Simulation summary

Calculations on C11H18O4 (space group P-1) with HSE yield a calculated direct gap Eg^dir of 6.60 eV and a calculated Eg (with SOC) of 6.60 eV.

With HSE, we obtain for monoclinic MnGe2O6 (space group #15) a calculated direct gap Eg^dir of 3.31 eV.

Calculations on LiNd2RhO6 (space group P21/c) with HSE (remark: 4f levels left out) yield a calculated direct gap Eg^dir of 1.39 eV.

With HSE, we obtain for monoclinic Li3MnTi2S6 (space group #12) a calculated direct gap Eg^dir of 1.18 eV.

Calculations on monoclinic lanthanum sesquichloride (La2Cl3) (space group #12) with HSE yield a calculated direct gap Eg^dir of 0.93 eV and a calculated Eg (with SOC) of 0.80 eV.

Calculations on monoclinic Na2Cu(SO4)2·6H2O (space group #14) with r2SCAN+U yield a calculated direct gap Eg^dir of 2.88 eV.

With HSE, we obtain for monoclinic Ti2VTe4 (space group #12) a calculated direct gap Eg^dir of 0.32 eV.

With HSE, we obtain for trigonal Mg2AtBr3 (space group #164) a calculated direct gap Eg^dir of 4.55 eV, a calculated Eg (with SOC) of 3.85 eV and a calculated direct band gap with SOC of 3.89 eV.

With HSE, we obtain for K3NdBi2Se6 (space group C2/m) (remark: 4f levels left out) a calculated direct gap Eg^dir of 2.68 eV.

With HSE, we obtain for rhombohedral Ba3Ta2S8 (space group #166) a calculated direct gap Eg^dir of 3.33 eV, a calculated Eg (with SOC) of 3.10 eV and a calculated direct band gap with SOC of 3.31 eV.

Calculations on YBiRu2O7 (space group Imma) with r²SCAN yield a calculated direct gap Eg^dir of 0.26 eV and a calculated Eg (with SOC) of 0.05 eV.

Calculations on orthorhombic CdCo(AsO4)(OH) (space group #62) with HSE yield a calculated direct gap Eg^dir of 2.67 eV.

With HSE, we obtain for triclinic C16H16HgN2O8S2 (space group #2) a calculated direct gap Eg^dir of 3.76 eV, a calculated Eg (with SOC) of 3.69 eV and a calculated direct band gap with SOC of 3.75 eV.

Calculations on monoclinic KCON5 (space group #14) with HSE yield a calculated direct gap Eg^dir of 2.41 eV and a calculated Eg (with SOC) of 2.41 eV.

With HSE, we obtain for trigonal Rh3TeBr7 (space group #156) a calculated direct gap Eg^dir of 2.19 eV, a calculated Eg (with SOC) of 2.06 eV and a calculated direct band gap with SOC of 2.12 eV.

Calculations on monoclinic HgNiPuO6 (space group #15) with HSE yield a calculated direct gap Eg^dir of 2.30 eV.

With HSE, we obtain for monoclinic Mg2Sn3O8 (space group #12) a calculated direct gap Eg^dir of 4.37 eV, a calculated Eg (with SOC) of 4.17 eV and a calculated direct band gap with SOC of 4.37 eV.

With r2SCAN+rVV10, we obtain for monoclinic C16H17BrO4 (space group #4) a calculated direct gap Eg^dir of 3.51 eV.

With HSE, we obtain for Ag2Ga2SeS3 (space group C2) a calculated direct gap Eg^dir of 2.03 eV and a calculated Eg (with SOC) of 2.02 eV.

With HSE, we obtain for monoclinic Cs2Fe2Br7 (space group #8) a calculated direct gap Eg^dir of 2.12 eV.

Calculations on monoclinic nickel(II) niobate (NiNb2O6) (space group #12) with HSE yield a calculated direct gap Eg^dir of 3.35 eV. As measured, NiNb2O6 (columbite-type orthorhombic, Pbcn) has a band gap of 2.2 eV.

Calculations on monoclinic Rb2Y2NpSe6 (space group #12) with r2SCAN+rVV10 yield a calculated direct gap Eg^dir of 1.47 eV and a calculated Eg (with SOC) of 1.29 eV.

Calculations on CuTi2O5 (space group C2/c) with HSE yield a calculated direct gap Eg^dir of 3.51 eV.

Calculations on monoclinic Ag2HgCl2F2 (space group #12) with HSE yield a calculated direct gap Eg^dir of 2.13 eV, a calculated Eg (with SOC) of 2.05 eV and a calculated direct band gap with SOC of 2.10 eV.

Calculations on triclinic K2Ni2USe4 (space group #2) with HSE yield a calculated direct gap Eg^dir of 1.73 eV.

With HSE, we obtain for triclinic NaCuCl3 (space group #2) a calculated direct gap Eg^dir of 2.93 eV.

With HSE, we obtain for orthorhombic copper(II) tantalate a calculated direct gap Eg^dir of 3.37 eV and a calculated Eg (with SOC) of 3.22 eV. Experiment gives CuTa2O6 (phase not stated) a band gap of 2.4 eV (approximate).

With r2SCAN+rVV10, we obtain for C22H24S2 (space group P-1) a calculated direct gap Eg^dir of 2.80 eV.

Calculations on SiO2 (space group Cmcm) with HSE yield a calculated direct gap Eg^dir of 7.24 eV and a calculated Eg (with SOC) of 7.24 eV. As measured, SiO2 (P42/mnm) has an optical gap of 8.75 eV (single crystal, 290 K, optical absorption threshold). As measured, SiO2 (phase not stated) has a band gap of 9.0 eV (300 K).

Calculations on orthorhombic Ba2NiZrS5 (space group #36) with HSE yield a calculated direct gap Eg^dir of 1.35 eV.

With HSE, we obtain for trigonal NiRuSbO6 (space group #163) a calculated direct gap Eg^dir of 2.22 eV.

With HSE, we obtain for orthorhombic TlAuSe (space group #51) a calculated direct gap Eg^dir of 0.96 eV, a calculated Eg (with SOC) of 0.07 eV and a calculated direct band gap with SOC of 0.78 eV.